Simulation summary

LDA predicts that MoAg in Cmmm, no. 65 has a density of states within about 0.2 eV of the Fermi energy of 0.669 states/eV per atom.
When MnCo2Si (L21, Fm-3m) at ambient pressure is measured, the ordered moment is 3.6 μB (for Mn). GGA-PBEsol predicts that L21 MnCo₂Si (at 2.5 gigapascals) has a density of states within about 0.2 eV of the Fermi energy of 0.298 states/eV per atom, a mean Fermi velocity ⟨vF⟩ of 5.223 10⁵ m/s, a spin polarization ratio near the Fermi energy of 96.05 %, a largest atomic spin magnetic moment of 2.925 μ_B, a direction-averaged Drude plasma frequency of 4.699 eV and a direction-averaged ρλ of 12.68 10⁻¹⁶ Ω m².
PBE+D3(BJ) gives WP₂ in I4/mmm, no. 139 (in the unit cell of WAs₂) (remark: doubtful: it relaxed to a cell whose proportions differ from the given one's by over 8%) a density of states within about 0.2 eV of the Fermi energy of 0.672 states/eV per atom and a mean Fermi velocity ⟨vF⟩ of 5.127 10⁵ m/s.
GGA-PBE predicts that GaTaGe₂ in P6₃mc, no. 186 (remark: doubtful) has a density of states within about 0.2 eV of the Fermi energy of 0.292 states/eV per atom.
PBE+D3(BJ) predicts that PtSeTe in P3m1 has a density of states within about 0.2 eV of the Fermi energy of 0.336 states/eV per atom, a mean Fermi velocity ⟨vF⟩ of 5.388 10⁵ m/s, an arithmetic mean of the Voigt and Reuss shear moduli of 41.34 GPa, a Hill-averaged Young's modulus of 104.8 GPa, a c11 of 174.5 GPa and a c12 of 59.84 GPa.
GGA-PBEsol gives La₂NiZnBi₄ in P4̄m2, no. 115 (at 4 gigapascals) a density of states within about 0.2 eV of the Fermi energy of 0.439 states/eV per atom.
GGA-PBEsol gives BaCaTa2O6 in I-42m (on the lattice of SrCaTa2O6) a density of states within about 0.2 eV of the Fermi energy of 0.246 states/eV per atom.
r²SCAN+rVV10 gives B2 TiPt in Pm-3m a density of states within about 0.2 eV of the Fermi energy of 1.248 states/eV per atom and a mean Fermi velocity ⟨vF⟩ of 4.287 10⁵ m/s.
r²SCAN predicts that HfTaC₂ in P4/mmm, no. 123 has a density of states within about 0.2 eV of the Fermi energy of 0.249 states/eV per atom and a mean Fermi velocity ⟨vF⟩ of 8.571 10⁵ m/s.
GGA-PBEsol gives PdAu₂Ag₂Sb in P4̄m2, no. 115 (strained +4.5% in shear between [110] and [001]) a density of states within about 0.2 eV of the Fermi energy of 0.415 states/eV per atom.
GGA-PBEsol predicts that Mg4CePtAg2 in R-3m (-1.5% uniaxial strain along [11-20], other dimensions held) (remark: doubtful) has a density of states within about 0.2 eV of the Fermi energy of 1.565 states/eV per atom.
GGA-PBE predicts that MgGa₂Sb₂ in R3̄m, no. 166 has a density of states within about 0.2 eV of the Fermi energy of 0.156 states/eV per atom, an arithmetic mean of the Voigt and Reuss shear moduli of 21.17 GPa, a Hill-averaged Young's modulus of 54.71 GPa, a c11 of 81.08 GPa, a c12 of 27.93 GPa and a c13 of 25.29 GPa.
Measurements on FeO (Fm-3m) find an ordered moment of 4.03 μB (for Fe, for the composition Fe₀.₉₉O, at 8 K, by neutron diffraction, on a powder). LDA gives FeO in Fm3̄m, no. 225 (uniaxial [111] strain of +3%) a density of states within about 0.2 eV of the Fermi energy of 0.850 states/eV per atom, a mean Fermi velocity ⟨vF⟩ of 2.739 10⁵ m/s, a spin polarization ratio near the Fermi energy of -59.96 % and a largest atomic spin magnetic moment of 3.487 μ_B.
GGA-PBEsol predicts that CSi3 in R-3m has a density of states within about 0.2 eV of the Fermi energy of 0.413 states/eV per atom and a mean Fermi velocity ⟨vF⟩ of 6.851 10⁵ m/s.
GGA-PBEsol gives a 2D sheet of TaS₂ a density of states within about 0.2 eV of the Fermi energy of 0.735 states/eV per atom and a mean in-plane stiffness (2D Young's modulus) of 107.2 N/m.
GGA-PBEsol predicts that IrMoO5 in Amm2 (+1.6% biaxial strain in the (001) plane) has a density of states within about 0.2 eV of the Fermi energy of 0.295 states/eV per atom and an average in-plane normal stress (+ tensile, − compressive) of 8.407 GPa.
AM05 predicts that Li₄In₂GaSb in R3̄m, no. 166 has a density of states within about 0.2 eV of the Fermi energy of 0.314 states/eV per atom.
PBEsol+SOC gives L12 Pt₃Ga in Pm3̄m, no. 221 (uniaxial [001] strain of +1.5%) a density of states within about 0.2 eV of the Fermi energy of 0.638 states/eV per atom and a mean Fermi velocity ⟨vF⟩ of 3.216 10⁵ m/s.
rev-vdW-DF2 predicts that WTaSSe₃ in P3m1, no. 156 has a density of states within about 0.2 eV of the Fermi energy of 0.477 states/eV per atom.
GGA-PBE predicts that LaGdCuO₄ in I4mm, no. 107 (under biaxial strain of +1.5% in the (001) plane) (remark: doubtful) has a density of states within about 0.2 eV of the Fermi energy of 0.137 states/eV per atom and a spin polarization ratio near the Fermi energy of 16.02 %.
r²SCAN gives B2 CoAl in Pm-3m a density of states within about 0.2 eV of the Fermi energy of 0.379 states/eV per atom, a spin polarization ratio near the Fermi energy of 56.64 % and a largest atomic spin magnetic moment of 0.149 μ_B.
LDA predicts that Ni₃ZnSi in Pm3̄m, no. 221 has a density of states within about 0.2 eV of the Fermi energy of 0.527 states/eV per atom, a c11 of 341.2 GPa, a c12 of 27.65 GPa and a c44 of -22.80 GPa.
GGA-PBEsol gives ZrSi in P6₃/mmc, no. 194 (remark: doubtful: the k-mesh, or the interpolation on it, may be too coarse) a density of states within about 0.2 eV of the Fermi energy of 0.376 states/eV per atom and a mean Fermi velocity ⟨vF⟩ of 3.987 10⁵ m/s.
LDA (VWN) predicts that CoZrH₃ in Cmcm, no. 63 (FM) has a density of states within about 0.2 eV of the Fermi energy of 0.508 states/eV per atom.
GFN1-xTB (tight binding) gives NbSe₂ in R3̄m, no. 166 a density of states within about 0.2 eV of the Fermi energy of 1.192 states/eV per atom and a mean Fermi velocity ⟨vF⟩ of 2.048 10⁵ m/s.
r²SCAN predicts that ordered Ba₀.₅Ca₀.₅Sb₂ in Pm, no. 6 (under biaxial strain of +0.8% in the (001) plane) (remark: doubtful) has a density of states within about 0.2 eV of the Fermi energy of 0.158 states/eV per atom.
PBE+D3(BJ) predicts that ReSTe in R3m has a density of states within about 0.2 eV of the Fermi energy of 0.612 states/eV per atom and a mean Fermi velocity ⟨vF⟩ of 4.118 10⁵ m/s.
MS2 gives V₄TaC₅ in I4/mmm, no. 139 a density of states within about 0.2 eV of the Fermi energy of 0.512 states/eV per atom.
GGA-PBE predicts that Hf2GeSi3 in C2 (on the lattice of Ti2GeSi3) has a density of states within about 0.2 eV of the Fermi energy of 0.274 states/eV per atom.
WC predicts that CuInOS in Pmm2 has a density of states within about 0.2 eV of the Fermi energy of 0.203 states/eV per atom and a mean Fermi velocity ⟨vF⟩ of 2.234 10⁵ m/s.
LDA gives ZnB₄Pb in Pmmm, no. 47 a density of states within about 0.2 eV of the Fermi energy of 0.254 states/eV per atom.
GGA-PBE predicts that Ni₄MnFe₃ in I4/mmm, no. 139 (remark: doubtful) has a density of states within about 0.2 eV of the Fermi energy of 0.884 states/eV per atom and a spin polarization ratio near the Fermi energy of -41.77 %.